Simulation summary

BaSn (P4/mmm) | r²SCAN | volume 36.5 Å³ per atom [lab value: BaSn (Cmcm): volume = 38.53 Å³/atom (diffraction)]
Au3 Mn5 (P4/mmm, #123) | GGA-PBEsol (remark: not the ground state) | volume 14.7 Å³ per atom
Ru2 Y3 Zn4 (C2/m, #12), +1% biaxial strain parallel to (001) | r²SCAN | volume 19.6 Å³ per atom
Ta3 W2 (I4/mmm, #139) | r²SCAN | volume 17.0 Å³ per atom
UNi2In (Fm-3m), +3.6% biaxial strain in the (001) plane | BEEF-vdW | volume 18.1 Å³ per atom
Ag4 Ge1 Hg2 Se4 Si1 Te4 (C2, #5) | r²SCAN | volume 29.1 Å³ per atom
ilmenite-type ZnSiO3 (R-3) | GGA-PBEsol | volume 9.0 Å³ per atom [lab value: ZnSiO3 (C2/c): volume = 11.05 Å³/atom (diffraction)]
Hf1 S12 Se4 Ta1 W6 (Imm2, #44), under 0.5 GPa pressure | r2SCAN+D3(BJ) | volume 18.9 Å³ per atom
Cu2 Se1 Te3 V1 (Cm, #8) | rev-vdW-DF2 | volume 26.3 Å³ per atom
Mg6Zn4Se2TeS7 (Pm) | PET-OMat-S (machine-learned potential) | volume 23.6 Å³ per atom
Co1 Ge2 (Cmce, #64), +3% biaxial strain parallel to (100) | r²SCAN | volume 14.6 Å³ per atom
C7 Si5 Ti2 (R3m, #160), -2.25% biaxial strain parallel to (0001) | MACE-MPA-0 (machine-learned potential) | volume 11.0 Å³ per atom
C8 Hf1 Mo2 Ta1 Zr4 (C2/m, #12), -1% biaxial strain parallel to (001) | PET-OMat-S (machine-learned potential) | volume 11.8 Å³ per atom
O4 Ti1 Zr1 (Pmmm, #47), -1.2% axial strain in the [010] direction | GGA-PBEsol | volume 11.5 Å³ per atom
In2S3 (R-3c) | GGA-PBEsol | volume 22.0 Å³ per atom [lab value: volume = 21.83 Å³/atom (diffraction)]
Cd5 S2 Se2 Te1 (C2/m, #12) | PET-OMAD-S (machine-learned potential) | volume 22.3 Å³ per atom
Ca1 In4 Pt6 Sr1 (P6/mmm, #191) | HISS | volume 20.5 Å³ per atom
BeCu3Te4 (P-43m) | AM05 | volume 23.8 Å³ per atom
As1 Au1 Bi1 (P213, #198) | r2SCAN+SOC | volume 24.1 Å³ per atom
Na2MnF6 (P-31m), no spin | r²SCAN | volume 12.1 Å³ per atom
Ge2 Pb5 Sn3 (Imm2, #44) | GGA-PBEsol | volume 35.4 Å³ per atom
Co4 Cu3 Fe1 (Pmmm, #47) | PET-OMat-S (machine-learned potential) | volume 11.3 Å³ per atom
Fe1 Hf3 Ru2 (P4/mmm, #123), under 12 GPa pressure | GGA-PBEsol | volume 15.1 Å³ per atom
La8P2Te4SeS (C2/m) | r²SCAN | volume 30.7 Å³ per atom